With HSE06, we obtain for the (100) surface of CdZn4SeTe4 [Imm2] (4.3 Å film) a specific surface energy of 0.21 J/m2.
Calculations on a neutral Al<sub>i</sub> center in ordered Sc<sub>0.2</sub>Al<sub>0.8</sub>N [I-4m2] (50-atom cell) with LDA yield a computed max. energy gap near E<sub>F</sub> of 1.382 eV and a computed energy of the lowest unoccupied state relative to the highest occupied state of 0.000 eV. In experiments on Sc0.2Al0.8N (alloy, P63mc), the band gap is 5.0 eV (film, absorption edge from spectroscopic ellipsometry).
Calculations on a neutral V<sub>S</sub> center (site 2 of 3) in NbS<sub>3</sub>TeW [Pm] (36-atom cell) with r²SCAN+D3(BJ) yield a density of states within about 0.4 eV of the Fermi energy of 0.379 states/eV per atom.
Calculations on Ga<sub>3</sub>InSe<sub>3</sub>Te [P3m1] with r²SCAN+D3(BJ) yield a computed max. energy gap near E<sub>F</sub> of 0.821 eV and a computed energy of the lowest unoccupied state relative to the highest occupied state of 0.821 eV.
Calculations on Ir<sub>3</sub>Nb [P6<sub>3</sub>/mmc] with r²SCAN yield a second-order elastic constant C<sub>33</sub> of 679.5 GPa, a second-order elastic constant C<sub>44</sub> of 173.1 GPa, a Poisson's ratio (Hill) of 0.252, an isotropic aggregate V<sub>P</sub> of 5.684 km/s, a transverse wave speed c<sub>T</sub> in a polycrystalline solid of 3.272 km/s and an elastic-constant Debye temperature T<sub>D</sub> of 440.3 K.
With rev-vdW-DF2, we obtain for the (110) surface of V2Pd3 [Cmcm] (8.9 Å film) (remark: doubtful: it includes the strain energy of another functional's geometry) a specific surface energy of 2.47 J/m2.
With r²SCAN, we obtain for a (001)-oriented slab of AlIrMo (about 11 Å thick ({10-10} on the underlying hexagonal axes), with Ge for the outermost Al) a work function Φ of 5.11 eV.
Calculations on ordered Ag<sub>2</sub>Al<sub>0.5</sub>Ga<sub>0.5</sub> [P321] with r²SCAN+rVV10 yield a formation energy per atom of -0.04 eV atom⁻¹.
Calculations on SeSi<sub>3</sub>Te<sub>3</sub>Y<sub>8</sub> [R-3m] with r²SCAN yield a density of states within about 0.4 eV of the Fermi energy of 0.361 states/eV per atom.
Calculations on AuCu<sub>2</sub>Mg<sub>3</sub>Y<sub>3</sub> [P-62m] with r²SCAN yield a density of states within about 0.2 eV of the Fermi energy of 0.845 states/eV per atom.
With r²SCAN+D4, we obtain for a neutral V<sub>Bi</sub> center in BaBiBrCa [R-3m] (32-atom cell, from the pure elements) a formation enthalpy of 4.12 eV.
With r²SCAN, we obtain for AgRh<sub>2</sub>Sc<sub>3</sub> [P4/mmm] a lattice parameter along the a axis of 3.193 angstrom, a cell length c of 10.42 angstrom, a calculated density of 7.012 g cm⁻³, a mean nearest-neighbour distance of 2.807 angstrom and a min. internuclear distance of 2.763 angstrom.
With optB88-vdW, we obtain for a neutral V<sub>Sn</sub> center (site 1 of 5) in C<sub>3</sub>Ge<sub>2</sub>Sn<sub>5</sub> [P3m1] (30-atom cell, from the pure elements) (remark: doubtful: it includes the strain energy of another functional's geometry) a formation enthalpy of 3.38 eV.
With GGA-PBEsol, we obtain for the PdPtSi<sub>2</sub> (010) surface [Pmc2<sub>1</sub>] (6.0 Å film) a density of states within about 0.2 eV of the Fermi energy of 0.550 states/eV per atom.
With r²SCAN, we obtain for the GaGe<sub>2</sub>MgSr (100) surface [I-4m2] (8.6 Å film) (remark: doubtful: it includes the strain energy of another functional's geometry) a specific surface energy of 0.81 J/m2.
Calculations on the (11-20) surface of MnFePdNi [P3m1] (3.8 Å film) with r²SCAN yield a specific surface energy of 1.84 J/m2.